DFT results

tetragonal NaInTe2 (I4/mcm)
functional: vdW-DF3-opt2
average volume per atom: 30.6 Å3/atom
measured: volume 31.53 Å³/atom (diffraction)

Nb4AlC3 MAX phase
functional: rev-vdW-DF2
B0: 221 GPa

scandium aluminate perovskite
functional: GGA-PBE
lattice constant a: 5.258 Å
length of lattice vector b: 7.302 Å
lattice constant c: 4.967 Å
measured: a = 5.232, b = 7.204, c = 4.937 Å (diffraction, on the paper's own axes)

Mn3Sn (P63/mmc)
functional: vdW-DF2
average volume per atom: 15.5 Å3/atom
measured: volume 15.77 Å³/atom (diffraction)

K3Nb2AsSe11 (Cc)
functional: r2SCAN-L
average volume per atom: 28.7 Å3/atom
measured: volume 27.76 Å³/atom (diffraction)

monoclinic CsBiGeS4 (P21/c)
functional: GGA-PBEsol
average volume per atom: 28.0 Å3/atom
measured: volume 28.72 Å³/atom (153 K, diffraction)

tetragonal ZrSiS (zirconium silicon sulfide) (P4/nmm)
functional: PBE0
characteristic Debye temperature Θ: 585 K

monoclinic CuCd(SeO3)2 (P21/c)
functional: HSEsol
calculated bandgap: 3.92 eV